Simulation summary

DFT-PBE gives Ag3CuIn2Sn2 (Pm, #6) a V/N of 21 A^3/atom.

DFT-PBEsol predicts that NiPt7 (P2/m, #10) has a V/N of 15 A^3/atom.

r2SCAN+rVV10 predicts that FeIr3 (Pm-3m, #221) (remark: not the ground state) has a V/N of 14 A^3/atom.

DFT (LDA) predicts that kesterite Cu2S4SnZn has a V/N of 19 A^3/atom. In experiments on Cu2S4SnZn (I-4), the volume is 20.02 Å³/atom (293 K, diffraction).

rigid-ion Morse (force field) predicts that ordered Mg0.75Zn0.25O (C2/m, #12) (under biaxial strain of -3.6% in the (001) plane) has a V/N of 9 A^3/atom.

PBE+D3(BJ) gives Br5Cl3HfTi (P1, #1) a V/N of 29 A^3/atom.

DFT (LDA) predicts that BiLiSe6Zr2 (Pmm2, #25) (pressure: 0.5 GPa) has a V/N of 27 A^3/atom.

DFT-PBEsol gives Ca2Si2AsP2Br3 (Cm) a V/N of 26 A^3/atom.